DFT results

compound	space group	system	functional	T$_{ord}$^MFA (HSE06 total-energy mapping) [K]	Curie–Weiss temperature Θ$_{CW}$ from a spin-model fit to HSE06 energies of magnetic orders [K]	magnon bandwidth from HSE06 energy mapping [meV]	lab value
orthorhombic chromium thiobromide (CrSBr)	Pmmn, no. 59	transition: either	HSE06 fit to orders	284	284	68	highest magnon energy 45 meV (roughly, by inelastic neutron scattering, on single crystals)